Computed values

Br2 Cd1 P2 Y2 (#160), -0.75% biaxial strain parallel to (0001); PET-MAD-S 1.6 (machine-learned potential); V/N: 29.1 Å³ per atom
Au1 Cd1 Sn2 (#187), P-6m2 ordered phase, 75% dissimilar pairs; DFT-PBE; V/N: 26.0 Å³ per atom
hexagonal-diamond germanium, at a pressure of 4.5 GPa; optB88-vdW; lowest Γ-point phonon frequency excluding acoustic modes (imaginary reported as negative): 43.20 1/cm
wurtzite GeC (P63mc); DFT-PBEsol; enthalpy of formation: 0.36 eV/atom
MoSeTe (P63mc); MACE-MPA-0+D3(BJ) (machine-learned potential); VRH shear modulus G: 26.67 GPa; E_VRH: 67.77 GPa; elastic constant C11: 129.9 GPa; elastic constant C12: 32.75 GPa; elastic constant C13: 21.12 GPa; elastic constant C33: 63.15 GPa
WTiO4 (Cmmm), -3% biaxial strain in the (100) plane; DFT-PBE; first-shell O bond distance (max.): 1.996 Å; out-of-plane strain normal to (100): 1.159 %
Al1 As1 In2 P2 (#8); DFT-PBEsol; bulk elastic modulus: 69 GPa
Au2 Ca1 O4 (#88); PW91; V/N: 13.3 Å³ per atom; vs measured: volume 12.86 Å³/atom (diffraction)
C1 N2 Ta2 V1 (#6); DFT-r2SCAN; enthalpy of formation: -0.91 eV/atom
C1 Pb1 Si1 Sn1 (#31); MACE-MPA-0 (machine-learned potential); enthalpy of formation: 0.20 eV/atom
ordered Sc0.75In0.25N (#11); DFT-r2SCAN; CBM effective mass: 0.46 m0
Bi1 In1 Se2 Te1 (#160); PBE+D3(BJ); V/N: 28.3 Å³ per atom
ordered Mg0.6Zn0.4O (#166); DFT-PBE; calculated VBM–CBM gap: 2.47 eV
Fe2 Ni2 Pd1 Pt3 (#47); MACE-MPA-0 (machine-learned potential); bulk elastic modulus: 206 GPa
Al2 B4 N5 P1 (#8); rVV10; lattice parameter a: 14.64 Å; b: 2.591 Å; unit-cell edge length c: 8.465 Å; density: 2.215 g cm⁻³; mean nearest-neighbour (NN) spacing: 1.556 Å; β angle of the conventional unit cell: 112.2 deg
Li3 P1 S2 Se2 (#111), Cmm2 ordered phase, 57% dissimilar pairs; DFT (LDA) (remark: doubtful: the cells may differ in a second way, such as a distortion that only some of them made, so their differences needn't come from the stated change); calculated VBM–CBM gap: 2.03 eV
ordered Sc0.6Al0.4N (#12), +3% biaxial strain parallel to (100); DFT-PBEsol; calculated lowest direct band-gap energy E_dir: 1.393 eV
ordered Sn0.5Si0.5O2 (#5); DFT-PBE; CBM effective mass: 0.64 m0
Se4 Ta1 W1 (#164); PBE+D3(BJ); density: 9.134 g cm⁻³; mean nearest-neighbour (NN) spacing: 2.565 Å; lattice parameter a: 3.353 Å; unit-cell edge length c: 25.42 Å; average Ta-site bond length (6 nearest neighbors): 2.581 Å; vs measured: W0.50Ta0.50Se2 (alloy, CdCl2 type, R-3m): density 8.999 g/cm³ (powder, X-ray density)
Ag1 W6 (#69), -1.6% biaxial strain parallel to (100); GFN1-xTB (tight binding); V/N: 17.2 Å³ per atom
ordered InGa0.5Al0.5O3 (#8), +0.5% biaxial strain parallel to (100); PBE+D3(BJ); calculated lowest direct band-gap energy E_dir: 1.661 eV
Co1 Ni1 Sn4 (#166); PET-OMat-S (machine-learned potential); VRH shear modulus G: 31.93 GPa; E_VRH: 85.01 GPa; elastic constant C11: 122.8 GPa; elastic constant C12: 60.17 GPa; elastic constant C13: 67.49 GPa; elastic constant C33: 119.3 GPa
Cl3 Ge2 Mg2 N3 (#146), +2.4% biaxial strain parallel to (10-10); DFT-HSE06; calculated VBM–CBM gap: 2.94 eV
KRbCr2O3 (R-3m), at 3 GPa; DFT-PBE (remark: doubtful); max. atomic spin moment m_s: 2.375 Bohr magnetons